First-principles data

- NiAs-type CrSb (space group P6_3/mmc), relaxed from Pnma: r2SCAN (remark: doubtful: it includes the strain energy of another functional's geometry) energy relative to the P63/mmc structure -0.43 meV/atom
- Sn2Cd2STe3 (space group Pmmm): PBE (remark: doubtful: it includes the strain energy of another functional's geometry) formation energy -0.29 eV per atom
- Nb3AlC2N2 (space group Cm): PET-OMat-S (machine-learned potential) (remark: without LO-TO splitting) highest zone-center phonon frequency 595 cm⁻¹
- MnBr2 (space group C2/m), (001) plane strained biaxially by +0.8%: r2SCAN+rVV10 largest spin moment on one atom 4.501 μB, energy relative to the unstrained cell 0.765 meV/atom, mean in-plane stress, positive in tension 0.569 GPa [measured: unstrained MnBr2 (CdI2 type, P-3m1): ordered moment = 5 μB (for Mn)]
- VCeO3 (space group Pm-3m): PBEsol (remark: doubtful) net magnetic moment 0.32 μB per atom
- collapsed tetragonal Fe2CaAs2 (space group I4/mmm): AM05 volume 15.9 Å³ per atom
- fluorite-type CoSi2 (space group Fm-3m), -1.2% biaxial strain in the (001) plane: PBE density 5.009 g/cm³, mean distance to the nearest neighbour 2.314 Å, shortest distance from Si to its first shell of neighbours 2.314 Å, longest distance from Si to its first shell of neighbours 2.314 Å, strain normal to the (001) plane 1.642 % [measured: unstrained CoSi2 (Fm-3m): density = 4.96 g/cm³ (X-ray)]
- GaSbSe3, sheet: MS2 (remark: doubtful) ionization potential 5.00 eV
- ZnNaHBr2 (space group Pmmm): PBEsol longest distance from Na to its first shell of neighbours 3.111 Å
- Ga2SbAs (space group P3m1): PBE+D3(BJ) lowest optical phonon at the zone centre (negative if imaginary) 39.37 cm⁻¹
- hexagonal Ta5Si3 (space group P63/mcm): PBE volume 16.2 Å³ per atom [measured: Ta5Si3 (I4/mcm): volume = 15.76 Å³/atom (diffraction)]
- CoMn (space group P4/mmm), (110) plane strained biaxially by -3%: PBE density of states at the Fermi level 1.036 states/eV per atom, mean Fermi velocity 3.838 10⁵ m/s, spin polarisation near the Fermi level 41.08 %, largest spin moment on one atom 0.975 μB
- Si7C (space group P-43m), (001) plane strained biaxially by -3%: r2SCAN density 2.608 g/cm³, mean distance to the nearest neighbour 2.101 Å, shortest distance from C to its first shell of neighbours 1.984 Å, longest distance from C to its first shell of neighbours 1.984 Å, strain normal to the (001) plane 2.089 %
- ZnTe (space group P6_3mc): PET-OMat-S (machine-learned potential) volume 29.5 Å³ per atom [measured: ZnTe (F-43m): volume = 28.08 Å³/atom (diffraction)]
- Au2CuSn3 (space group C2/m): r2SCAN+rVV10 density of states within about 0.4 eV of the Fermi level 0.334 states/eV per atom
- NbN (space group I4_1md): PBEsol volume 10.7 Å³ per atom [measured: NbN (Fm-3m): volume = 10.52 Å³/atom (diffraction)]